Computed values

formula & space group & functional & result & measured \\
\hline
chalcopyrite-type ZnSnP2 & - & LDA & cell length a 5.571 Å; c 11.183 Å & a = 5.65, c = 11.3 Å (chalcopyrite, 298 K) \\
CaIrO3 & Cmcm & revPBE & cell length a 3.222 Å; b lattice parameter 9.961 Å; c 7.389 Å & a = 3.136, b = 9.883, c = 7.299 Å (293 K, diffraction, on the paper's own axes) \\
Eu3In2P4 & Pnnm & r²SCAN & cell length a 6.635 Å; b lattice parameter 16.012 Å; c 4.283 Å & a = 6.699, b = 16.097, c = 4.271 Å (90 K, diffraction, on the paper's own axes) \\
InVO4 & Cmcm & GGA-PBEsol & cell length a 5.735 Å; b lattice parameter 8.549 Å; c 6.641 Å & a = 5.758, b = 8.53, c = 6.587 Å (powder X-ray diffraction, on the paper's own axes) \\
LiH & Fm-3m & rVV10 & cell length a 4.000 Å & a = 4.069 Å (rock-salt, single crystal, 298 K, deuteride, 7LiD isotopic composition, x-ray diffraction) \\
alpha-Cr2O3 & - & AM05 & cell length a 4.833 Å; c 13.767 Å & a = 4.959, c = 13.594 Å (rhombohedral) \\
filled skutterudite LaRu4P12 & - & MS2 & cell length a 8.059 Å & a = 8.06 Å (filled skutterudite, high-pressure synthesis) \\
sphene (CaTiSiO5) & C2/c & revPBE+D3 & cell length a 6.556 Å; b lattice parameter 8.725 Å; c 7.033 Å; ∠(a, c) 113.56 deg & - \\
α-K2Hg3Sn2S8 & - & GGA-PBE & cell length a 20.033 Å; b lattice parameter 10.072 Å; c 8.913 Å & a = 19.563, b = 9.853, c = 8.467 Å (single crystal, single-crystal X-ray diffraction, on the paper's own axes) \\
CoTa2O6 & P42/mnm & revPBE & cell length a 4.835 Å; c 9.171 Å & a = 4.73, c = 9.16 Å (trirutile) \\
scheelite LiGdF4 & - & optB88-vdW & cell length a 5.228 Å; c 11.012 Å & - \\
α-CsCl & - & r2SCAN+D4 & cell length a 4.123 Å & a = 4.121 Å (CsCl type, 298 K, X-ray diffraction) \\
NiAs-type AuSn & - & vdW-DF3-opt2 & cell length a 4.369 Å; c 5.636 Å & a = 4.32 Å (NiAs type) \\
LuPd3 & Pm-3m & GGA-PBEsol & cell length a 4.018 Å & a = 4.036 Å (diffraction) \\
LaIn3 & Pm-3m & revTPSS & cell length a 4.701 Å & a = 4.739 Å \\
C15 CePt2 & - & r²SCAN & cell length a 7.761 Å & a = 7.71 Å (Cu2Mg type (C15)) \\